Simulation summary

- Cd$_2$Br$_5$(CN) (No. 8): HSE calculated min. direct gap 2.67 eV
- AgTe$_3$I (No. 53): HSE calculated min. direct gap 1.55 eV
- PdSeS (No. 29): HSE calculated min. direct gap 1.79 eV; vs observed: PdSeS (alloy, Pbca): band gap 0.65 eV
- Ra2BiTaO6 (R-3): r²SCAN calculated min. direct gap 3.10 eV
- MgAl$_2$Se$_4$ (No. 166): HSE calculated min. direct gap 2.05 eV
- YInO$_3$ (No. 148): r²SCAN calculated min. direct gap 3.95 eV
- CsBrF$_6$ (No. 148): HSE calculated min. direct gap 5.24 eV
- Ag$_2$SeO$_4$ (No. 157): HSE calculated min. direct gap 2.41 eV
- Ba3NbSbAs2O (#62): HSE calculated min. direct gap 1.52 eV
- CsBa2Ta3O10 (P4/mmm): HSE calculated min. direct gap 3.81 eV, calculated band-gap energy (incl. SOC) 3.41 eV
- YBi3O6 (Ia-3): HSE calculated min. direct gap 3.68 eV, calculated band-gap energy (incl. SOC) 3.08 eV, crystallographic density D$_x$ 8.22 g/cc, energy relative to competing phases 113 meV/atom
- Hg$_2$SCN (No. 12): HSE calculated min. direct gap 1.70 eV
- ordered In$_{0.5}$Al$_{0.5}$PS$_4$ (No. 16): HSE calculated min. direct gap 3.58 eV
- Sr2RhTaO6 (I4/m): HSE calculated min. direct gap 3.04 eV
- Ca$_3$SbH(BH$_4$)$_2$ (No. 4), spin-restricted: r²SCAN calculated min. direct gap 2.25 eV
- HgIn2Se4 (C2/m): HSE06+D3 calculated min. direct gap 1.00 eV, crystallographic density D$_x$ 6.53 g/cc; vs observed: HgIn2Se4 (defect chalcopyrite, I-4): density 6.3 g/cm³; HgIn2Se4 (I-4): band gap 1.58 eV (experimental column of Table 2)